Formula; Symmetry; System; Functional; Volume per atom [Å^3/atom]; experiment
cubic Nb₃Au; Pm3̄n; -2% uniaxial strain parallel to [111]; DFT-PBEsol; 17; unstrained Nb3Au (Pm-3n): volume = 17.73 Å³/atom (diffraction)
tetragonal GaAlSb₂; P4̄m2; at p = 1 GPa; DFT-PBE; 30; -
BaCoPO5; C2; -; PBE+U; 15; -
1T-SnSe₂; -; +2.25% uniaxial strain parallel to [112̄0]; PBE+D3(BJ); 26; unstrained SnSe2 (P-3m1): volume = 25.74 Å³/atom (diffraction)